DFT results

formula & space group & system & functional & V/N [Å3/atom] & observed \\
\hline
tetragonal CrRe$_2$MoO$_{12}$ & P4mm & - & SevenNet-0 (machine-learned potential) & 14.0 & - \\
rhombohedral Mo$_3$Cr$_3$Si$_2$ & R32 & -3% [0001] uniaxial strain & CHGNet 0.3.0 (machine-learned potential) & 13.3 & - \\
LuYAl2O6 & #225 & - & revTPSS & 9.9 & - \\
rhombohedral ordered Ta$_{0.5}$Nb$_{0.5}$C & R$\bar{3}$m & - & LDA & 10.8 & - \\
tetragonal SnZnO$_2$ & P4mm & - & optB88-vdW & 16.6 & - \\
cubic TmNiSb & F$\bar{4}$3m & - & r²SCAN & 20.8 & volume 20.26 Å³/atom (diffraction) \\
rhombohedral Ti$_4$NbN$_5$ & R$\bar{3}$m & +0.75% [11$\bar{2}$0] uniaxial strain & PET-MAD-S 1.6 (machine-learned potential) & 9.8 & - \\
monoclinic In$_6$Se$_7$ & P2$_1$/m & - & GGA-PBEsol & 25.1 & In6Se7 (P21): volume 25.55 Å³/atom (diffraction) \\
NbSi4C3Ge2 & P3m1 & at 3 GPa & SevenNet-l3i5 (machine-learned potential) & 13.8 & - \\
AgCuAl2 & R3m & - & EAM (force field) & 15.7 & - \\
rhombohedral InBP$_2$ & R3m & - & LDA & 17.6 & - \\
Mg3CTe & Pm-3m & +0.8% biaxial strain in the (001) plane & PBEsol+D3(BJ) & 17.6 & - \\
chalcopyrite copper indium diselenide & - & +4.5% [110] uniaxial strain & GGA-PBE & 25.8 & unstrained CuInSe2 (I-42d): volume 24.24 Å³/atom (diffraction) \\
trigonal ordered Mg$_{0.25}$Zn$_{0.75}$O & P3m1 & -2.25% biaxial strain parallel to (10$\bar{1}$0) & GGA-PBE & 12.1 & - \\
MgScS2I & I-4m2 & - & GGA-PBEsol & 26.2 & - \\
Sn4ZrSe10 & P-3m1 & - & PBE+D3(BJ) & 25.3 & - \\
rhombohedral VTiCN & R3m & -0.5% [0001] uniaxial strain & PET-OMAD-S (machine-learned potential) & 9.0 & - \\
monoclinic Na$_2$AgAl$_3$O$_6$ & C2/m & 56% unlike-species pairs, C2/m ordering & MACE-MPA-0 (machine-learned potential) & 10.3 & - \\
cubic niobium-tin & - & - & MACE-MPA-0 (machine-learned potential) & 19.0 & volume 18.33 Å³/atom (diffraction) \\
ThRh2 & P63/mmc & at 6 GPa & GGA-PBEsol & 17.8 & ThRh2 (P63/mmc) at ambient pressure: volume 18.09 Å³/atom (diffraction) \\
orthorhombic Al$_3$PAs$_2$ & Imm2 & - & revPBE & 23.0 & - \\
cubic PdHf$_2$ & Fm$\bar{3}$m & - & PET-MAD-S 1.6 (machine-learned potential) & 21.8 & PdHf2 (I4/mmm): volume 19.48 Å³/atom (diffraction) \\
hexagonal WOSe & P$\bar{6}$m2 & - & rev-vdW-DF2 & 15.7 & - \\
tetragonal BaCaTiNbO$_6$ & P4mm & - & PET-MAD-S 1.6 (machine-learned potential) & 12.7 & - \\
rhombohedral HfZrCN & R3m & +1.5% biaxial strain parallel to (0001) & SevenNet-l3i5 (machine-learned potential) & 12.7 & - \\
orthorhombic BaAg$_2$SnSe$_4$ & I222 & - & GGA-PBEsol & 27.2 & volume 27.81 Å³/atom (298 K, diffraction) \\
Sc2Ti2O7 & C2/m & - & PET-OMat-S (machine-learned potential) & 13.5 & - \\
monoclinic Ge$_2$SnN$_4$ & Pm & - & PET-OMat-S (machine-learned potential) & 14.0 & - \\
orthorhombic SmMn$_4$Ge$_2$ & Pnnm & - & GGA-PBE & 15.5 & - \\
B1 lead sulfide & - & - & LDA & 25.1 & volume 25.91 Å³/atom (150 K, diffraction) \\
hexagonal Ag$_3$Cu$_3$Ga$_2$ & P$\bar{6}$m2 & - & MACE-MPA-0 (machine-learned potential) & 15.3 & - \\
In4SbAs3 & P-43m & - & GGA-PBE & 31.6 & - \\